compound; space group; method; result; experiment
Li8OsO6; P-1; r2SCAN shifted to the HSE06 gap; "static refractive index n(0) 1.90; ε_∞ 3.61; n(589 nm) 2.19; double refraction at long wavelengths 0.042; Δn at 589 nm 0.584; photon energy at which the direct absorption coefficient reaches 1 μm⁻¹ 2.07 eV"; -
ZnCoRhO4; Imma; r2SCAN+U shifted to the HSE06 gap; "static refractive index n(0) 2.40; ε_∞ 5.74; n(589 nm) 2.54; double refraction at long wavelengths 0.041; Δn at 589 nm 0.044; photon energy at which the direct absorption coefficient reaches 1 μm⁻¹ 2.91 eV"; -
MgFeSn2O6; P1; r2SCAN+U shifted to the HSE06 gap; "static refractive index n(0) 1.95; ε_∞ 3.82; n(589 nm) 2.00; double refraction at long wavelengths 0.039; Δn at 589 nm 0.046; photon energy at which the direct absorption coefficient reaches 1 μm⁻¹ 3.49 eV"; -
SnS; P212121; r2SCAN+rVV10 shifted to the HSE06 gap; "static refractive index n(0) 3.29; ε_∞ 10.8; n(589 nm) 4.25; double refraction at long wavelengths 0.189; Δn at 589 nm 0.606; photon energy at which the direct absorption coefficient reaches 1 μm⁻¹ 1.94 eV"; "SnS (Pnma): electronic permittivity = 14 (single crystal, along c, 300 K, oscillator fit to polarised far-infrared reflectivity); SnS (orthorhombic): refractive index = 3.6 (single crystal, infrared, extrapolated to zero wavelength, excluding lattice and free-carrier parts, infrared reflection)"
SrInAlF6; P312; r2SCAN shifted to the HSE06 gap; "static refractive index n(0) 1.54; ε_∞ 2.38; n(589 nm) 1.57; double refraction at long wavelengths 0.020; Δn at 589 nm 0.023; constringence 27"; -
Ca2YbSb2; P-3m1; r2SCAN+rVV10 shifted to the HSE06 gap; "static refractive index n(0) 2.83; ε_∞ 8.03; n(589 nm) 2.95; double refraction at long wavelengths 0.021; Δn at 589 nm 0.193; photon energy at which the direct absorption coefficient reaches 1 μm⁻¹ 1.69 eV"; -
YGaTe3; Ama2; r2SCAN+rVV10 shifted to the HSE06 gap; "static refractive index n(0) 2.83; ε_∞ 8.03; n(589 nm) 3.34; double refraction at long wavelengths 0.188; Δn at 589 nm 0.444; photon energy at which the direct absorption coefficient reaches 1 μm⁻¹ 1.75 eV"; -
LaY3Se6; P21/m; r2SCAN+rVV10 shifted to the HSE06 gap; "static refractive index n(0) 2.66; ε_∞ 7.05; n(589 nm) 2.95; double refraction at long wavelengths 0.023; Δn at 589 nm 0.049; photon energy at which the direct absorption coefficient reaches 1 μm⁻¹ 2.11 eV"; -
Na3Cr3TiO8; R-3m; r2SCAN+U shifted to the HSE06 gap; "static refractive index n(0) 1.97; ε_∞ 3.87; n(589 nm) 2.01; double refraction at long wavelengths 0.195; Δn at 589 nm 0.218; constringence 29"; -
C24H30Dy2O18P6; P-1; r2SCAN+rVV10 shifted to the HSE06 gap; "static refractive index n(0) 1.70; ε_∞ 2.88; n(589 nm) 1.73; double refraction at long wavelengths 0.180; Δn at 589 nm 0.203; constringence 32"; -
CaP2; P21/c; r2SCAN shifted to the HSE06 gap; "static refractive index n(0) 2.98; ε_∞ 8.85; n(589 nm) 3.63; double refraction at long wavelengths 0.351; Δn at 589 nm 0.633; photon energy at which the direct absorption coefficient reaches 1 μm⁻¹ 2.00 eV"; -
CaReO3; Imm2; r2SCAN shifted to the HSE06 gap; "static refractive index n(0) 2.23; ε_∞ 4.99; n(589 nm) 2.44; double refraction at long wavelengths 0.539; Δn at 589 nm 0.889; photon energy at which the direct absorption coefficient reaches 1 μm⁻¹ 2.33 eV"; -
Sr6Bi2AsN; P21/c; r2SCAN shifted to the HSE06 gap + SOC; "static refractive index n(0) 3.06; ε_∞ 9.36; n(589 nm) 3.69; double refraction at long wavelengths 0.069; Δn at 589 nm 0.095; photon energy at which the direct absorption coefficient reaches 1 μm⁻¹ 0.79 eV"; -
K2Li3FeO4; P21/c; r2SCAN+U shifted to the HSE06 gap; "static refractive index n(0) 1.72; ε_∞ 2.97; n(589 nm) 1.75; double refraction at long wavelengths 0.014; Δn at 589 nm 0.016; constringence 33"; -
Na2SiN2; Pbcn; r2SCAN shifted to the HSE06 gap; "static refractive index n(0) 1.85; ε_∞ 3.43; n(589 nm) 1.89; double refraction at long wavelengths 0.130; Δn at 589 nm 0.136; constringence 33"; -
C6H14MgN8O14; P-1; r2SCAN+rVV10 shifted to the HSE06 gap; "static refractive index n(0) 1.76; ε_∞ 3.11; n(589 nm) 1.84; double refraction at long wavelengths 0.460; Δn at 589 nm 0.548; constringence 12"; -
AgFeF4; Cmcm; r2SCAN+U shifted to the HSE06 gap; "static refractive index n(0) 1.64; ε_∞ 2.69; n(589 nm) 1.68; double refraction at long wavelengths 0.061; Δn at 589 nm 0.078; constringence 22"; -
Rb2AsF5; Cmcm; r2SCAN shifted to the HSE06 gap; "static refractive index n(0) 1.54; ε_∞ 2.37; n(589 nm) 1.55; double refraction at long wavelengths 0.068; Δn at 589 nm 0.072; constringence 55"; -
AgInSn2Br6; R3; r2SCAN+rVV10 shifted to the HSE06 gap; "static refractive index n(0) 2.34; ε_∞ 5.48; n(589 nm) 2.58; double refraction at long wavelengths 0.030; Δn at 589 nm 0.061; photon energy at which the direct absorption coefficient reaches 1 μm⁻¹ 2.52 eV"; -
BaBiAlO4; P21/m; r2SCAN shifted to the HSE06 gap; "static refractive index n(0) 1.90; ε_∞ 3.61; n(589 nm) 1.95; double refraction at long wavelengths 0.047; Δn at 589 nm 0.053; constringence 27"; -
SrGe3Cl8; Cm; r2SCAN+rVV10 shifted to the HSE06 gap; "static refractive index n(0) 2.06; ε_∞ 4.24; n(589 nm) 2.18; double refraction at long wavelengths 0.304; Δn at 589 nm 0.442; constringence 11"; -
K3Sb4O10(BO3); P-1; r2SCAN shifted to the HSE06 gap; "static refractive index n(0) 1.74; ε_∞ 3.01; n(589 nm) 1.76; double refraction at long wavelengths 0.018; Δn at 589 nm 0.019; constringence 42"; -
Ba2NpCl8; C2/m; r2SCAN+rVV10 shifted to the HSE06 gap; "static refractive index n(0) 1.90; ε_∞ 3.63; n(589 nm) 1.97; double refraction at long wavelengths 0.033; Δn at 589 nm 0.052; constringence 15"; -
Pb2WF8; P-1; r2SCAN+U+rVV10 shifted to the HSE06 gap; "static refractive index n(0) 1.83; ε_∞ 3.36; n(589 nm) 1.88; double refraction at long wavelengths 0.035; Δn at 589 nm 0.043; photon energy at which the direct absorption coefficient reaches 1 μm⁻¹ 3.34 eV"; -